{"formula": "Mo4W", "sg": "Fmmm, #69", "case": "+3.6% [001]/[010] shear strain", "xc": "PBEsol", "average nearest-neighbour interatomic distance [Å]": 2.712, "shortest W nearest-neighbour distance [Å]": 2.719, "longest W–neighbour distance in the first coordination sphere [Å]": 2.723}
{"formula": "tantalum pentoxide", "sg": "Cmmm, #65", "case": "-0.8% (001) biaxial strain", "xc": "HSE06@PBE", "theoretical Eg (direct) [eV]": 4.565, "expt.": "unstrained Ta2O5 (Amm2): band gap 4.0 eV (powder, diffuse reflectance)"}
{"formula": "BiHgO2", "sg": "P4mm, #99", "xc": "PBE+U+D3", "average DOS within approximately ±0.2 eV of the Fermi level [states/eV per atom]": 0.993, "mean carrier speed at the Fermi energy [10⁵ m/s]": 1.630}
{"formula": "MgZn4O5", "sg": "P3m1", "case": "+2% uniaxial strain along [1-100]", "xc": "PBEsol", "mean ε_trans [%]": -0.703}
{"formula": "Al2In2P3Sb", "sg": "Pm, #6", "xc": "LDA", "V/N [Å^3/atom]": 24.3}
{"formula": "OsPtLi2O6", "sg": "R-3, #148", "case": "-3% (0001) biaxial strain", "xc": "LDA", "theoretical E_gap [eV]": 0.00}
{"formula": "ZnCu2SnO4", "sg": "P4mm", "case": "at 1.5 GPa", "xc": "rev-vdW-DF2", "ΔV/V0 [%]": -5.045}
{"formula": "SnGe7", "sg": "Amm2", "xc": "rev-vdW-DF2", "formation energy per atom [eV per atom]": 0.03}